{"compound": "cesium aluminate", "space_group": "Fd-3m, cubic", "method": "LDA", "volume per atom [Å^3/atom]": 16.2, "expt.": "volume 16.60 Å³/atom (diffraction)"}